Calculated properties

the Hg-Pd-Cu compound Hg2PdCu3 [P-3m1] was studied in r2SCAN, where its density equals 12.87 g/cm³, its mean distance to the nearest neighbour equals 2.656 Å, its lattice constant a equals 4.384 Å, its lattice constant c equals 5.414 Å, its mean distance from Pd to its 8 nearest neighbours equals 2.708 Å and its mean distance from Hg to its 8 nearest neighbours equals 2.688 Å.
YHgO6I [P312] was studied in r2SCAN, where its density equals 6.891 g/cm³, its mean distance to the nearest neighbour equals 1.984 Å, its lattice constant a equals 5.488 Å, its lattice constant c equals 4.733 Å and its mean distance from the Y site to its 6 nearest neighbours equals 2.309 Å.
Within PBEsol, NaHF [C2/m] is found to have a density of 1.924 g/cm³, a mean distance to the nearest neighbour of 1.764 Å, a lattice constant a of 4.537 Å, a lattice constant b of 4.533 Å, a β of the conventional cell of 90.87 ° and a mean distance from the Na site to its 5 nearest neighbours of 2.280 Å.
Within HSE06, B2Si3GeP2 [C2] is found to have a density of 3.217 g/cm³, a mean distance to the nearest neighbour of 2.088 Å, a lattice constant a of 11.11 Å, a lattice constant b of 4.999 Å, a lattice constant c of 5.002 Å and a β of the conventional cell of 116.7 °.
the Ni-Au-Cu compound Ni2AuCu3 [P4/mmm] was studied in r2SCAN, where its density equals 11.57 g/cm³, its mean distance to the nearest neighbour equals 2.471 Å, its lattice constant a equals 2.900 Å, its lattice constant c equals 8.616 Å and its mean distance from the Ni site to its 14 nearest neighbours equals 2.621 Å.
Within r2SCAN, BaSr2S3 [P-3m1] is found to have a density of 3.848 g/cm³, a mean distance to the nearest neighbour of 3.068 Å, a lattice constant a of 4.360 Å, a lattice constant c of 10.71 Å and a mean distance from the S site to its 6 nearest neighbours of 3.087 Å.
BeCd2STe2 [Cm] was studied in r2SCAN, where its density equals 5.299 g/cm³, its mean distance to the nearest neighbour equals 2.382 Å, its lattice constant a equals 13.91 Å, its lattice constant b equals 4.243 Å, its lattice constant c equals 6.092 Å and its β of the conventional cell equals 114.7 °.
the Au-Zn-Ga compound Au2ZnGa2 [P-3m1] was studied in r2SCAN, where its density equals 11.15 g/cm³, its mean distance to the nearest neighbour equals 2.582 Å, its lattice constant a equals 4.414 Å, its lattice constant c equals 5.286 Å and its mean distance from the Au site to its 11 nearest neighbours equals 2.824 Å.
Within HSE06, AlNbO6PbSr [F-43m] is found to have a density of 7.147 g/cm³, a mean distance to the nearest neighbour of 2.096 Å, a lattice constant a of 7.800 Å, a mean distance from Sr to its 12 nearest neighbours of 2.758 Å and a mean distance from Pb to its 12 nearest neighbours of 2.758 Å.
wurtzite mercury sulfide was studied in r2SCAN, where its density equals 7.411 g/cm³, its mean distance to the nearest neighbour equals 2.565 Å, its lattice constant a equals 4.195 Å, its lattice constant c equals 6.841 Å and its mean distance from Hg to its 4 nearest neighbours equals 2.568 Å. In experiments on HgS (phase not stated), the density is 8.09 g/cm³.
Within PBEsol, HgPSb [R3m] is found to have a density of 7.878 g/cm³, a lattice constant a of 3.752 Å and a mean distance from the Sb site to its 3 nearest neighbours of 2.618 Å.
the gallium aluminum antimonide Ga3Al2Sb5 [Imm2] was studied in r2SCAN, where its density equals 4.976 g/cm³, its mean distance to the nearest neighbour equals 2.659 Å, its lattice constant a equals 4.354 Å, its lattice constant b equals 21.75 Å, its lattice constant c equals 6.145 Å and its mean distance from the Sb site to its 4 nearest neighbours equals 2.664 Å.
GeLi3Rh6Si2 [Immm] was studied in r2SCAN, where its density equals 8.784 g/cm³, its mean distance to the nearest neighbour equals 2.490 Å, its lattice constant a equals 4.089 Å, its lattice constant b equals 5.784 Å, its lattice constant c equals 12.26 Å and its mean distance from Ge to its 8 nearest neighbours equals 2.528 Å.
the tantalum niobium vanadium carbide TaNbV2C3 [R3m] was studied in r2SCAN, where its density equals 8.778 g/cm³, its mean distance to the nearest neighbour equals 2.096 Å, its lattice constant a equals 3.023 Å, its lattice constant c equals 29.53 Å and its mean distance from the V site to its first shell of neighbours equals 2.072 Å.
the Zr-Sc-Al compound Zr2ScAl9 [P-3m1] was studied in r2SCAN, where its density equals 3.823 g/cm³, its mean distance to the nearest neighbour equals 2.876 Å, its lattice constant a equals 5.783 Å, its lattice constant c equals 7.053 Å, its mean distance from Sc to its 12 nearest neighbours equals 2.882 Å and its mean distance from Zr to its 12 nearest neighbours equals 2.890 Å.
Within r2SCAN, the Na-Ga compound NaGa4 [I4/mmm] is found to have a density of 5.122 g/cm³, a mean distance to the nearest neighbour of 2.673 Å, a lattice constant a of 4.191 Å and a mean distance from the Na site to its 16 nearest neighbours of 3.348 Å. As measured, NaGa4 (I4/mmm) has a = 4.226, c = 11.263 Å.
Within r2SCAN, Al4AsP3 [Amm2] is found to have a density of 2.711 g/cm³, a mean distance to the nearest neighbour of 2.382 Å, a lattice constant a of 3.910 Å, a lattice constant b of 7.818 Å, a lattice constant c of 11.05 Å and a mean distance from the Al site to its 4 nearest neighbours of 2.394 Å.
Within r2SCAN, RhPdCu6 [P4/mmm] is found to have a density of 9.994 g/cm³, a mean distance to the nearest neighbour of 2.580 Å, a lattice constant a of 3.649 Å, a lattice constant c of 7.371 Å and a mean distance from the Pd site to its 12 nearest neighbours of 2.595 Å.
GeSe5Sn4 [R-3m] was studied in PBEsol, where its density equals 6.185 g/cm³, its mean distance to the nearest neighbour equals 2.923 Å, its lattice constant a equals 4.148 Å, its lattice constant c equals 50.94 Å and its mean distance from the Se site to its 6 nearest neighbours equals 2.937 Å.
the Ta-Zn-Al compound TaZn6Al [P4/mmm] was studied in PBEsol, where its density equals 8.581 g/cm³, its mean distance to the nearest neighbour equals 2.694 Å, its lattice constant a equals 3.809 Å, its lattice constant c equals 8.004 Å and its mean distance from the Zn site to its 12 nearest neighbours equals 2.740 Å.
the Rh-Al compound RhAl7 [P4/mmm] was studied in r2SCAN, where its density equals 4.010 g/cm³, its mean distance to the nearest neighbour equals 2.726 Å, its lattice constant a equals 3.919 Å, its lattice constant c equals 7.867 Å and its mean distance from the Rh site to its 12 nearest neighbours equals 2.731 Å.
Within r2SCAN, Ag2MgO2Se2Sr2 [I4/mmm] is found to have a density of 6.044 g/cm³, a mean distance to the nearest neighbour of 2.498 Å, a lattice constant a of 4.122 Å, a lattice constant c of 19.57 Å and a mean distance from the Ag site to its 4 nearest neighbours of 2.770 Å.
the Ta-Zn-Pt-Ni compound TaZnPtNi [I-4m2] was studied in r2SCAN, where its density equals 14.66 g/cm³, its mean distance to the nearest neighbour equals 2.678 Å, its lattice constant a equals 3.787 Å, its lattice constant c equals 7.896 Å and its mean distance from the Zn site to its 12 nearest neighbours equals 2.716 Å.
Cd2Zn2SeTe3 [R3m] was studied in r2SCAN, where its density equals 5.598 g/cm³, its mean distance to the nearest neighbour equals 2.670 Å, its lattice constant a equals 4.393 Å, its lattice constant c equals 43.52 Å and its mean distance from the Zn site to its 4 nearest neighbours equals 2.644 Å.